Simulation summary

With r²SCAN, we obtain for BaNb<sub>2</sub>O<sub>6</sub> (barium niobium oxide) in Pbam a volume of 14 Å³/atom. Experimentally, BaNb2O6 (P21/c) has a volume of 13.86 Å³/atom (diffraction).